First-principles data

Within hybrid DFT (HSE06), LiInAlSi2N5 (P21) is found to have a computed band gap of 4.10 eV.
Fr2RaSrBi2 (P-4m2) was studied in r2SCAN+rVV10, where its computed band gap equals 0.57 eV.
MgMnO2 (R-3m) was studied in r2SCAN+U, where its computed band gap equals 2.75 eV.
CaCeEuYBi2Au2O12 (P1) was studied in DFT (r2SCAN), where its computed band gap equals 0.08 eV.
PdHfF6 (R-3) was studied in DFT (r2SCAN), where its computed band gap equals 2.60 eV.
Li4RhBeH4 (P4mm) was studied in hybrid DFT (HSE06), where its computed band gap equals 0.00 eV.
Sr2N2Se (I41/amd) was studied in hybrid DFT (HSE06), where its computed band gap equals 1.77 eV.
Within r2SCAN+rVV10, Y2Ni2S5 (P42/m) is found to have a computed band gap of 0.76 eV.
KMoO2(PO4) (Fddd) was studied in hybrid DFT (HSE06), where its computed band gap equals 4.42 eV.
Rb7TlGe7SiTe12 (R3) was studied in r2SCAN+rVV10, where its computed band gap equals 1.75 eV.
orthorhombic-II zirconia was studied in hybrid DFT (HSE06), where its computed band gap equals 4.44 eV. In the lab, ZrO2 (phase not stated) shows a band gap of 5.7 eV (approximate).
Within DFT (r2SCAN), Sr2MgIn2N4 (Cm) is found to have a computed band gap of 0.00 eV.
Within DFT (r2SCAN), SrMg3In (C2/m) is found to have a computed band gap of 0.00 eV.
BiRhO3 (R3c) was studied in hybrid DFT (HSE06), where its computed band gap equals 1.96 eV. Measurements on BiRhO3 (Pnma) find a band gap of 1.3 eV (powder, diffuse reflectance).
Mg2VO3 (P-3m1) was studied in r2SCAN+U, where its computed band gap equals 2.45 eV.
Within DFT (r2SCAN), SrCuIn5 (P4mm) is found to have a computed band gap of 0.00 eV.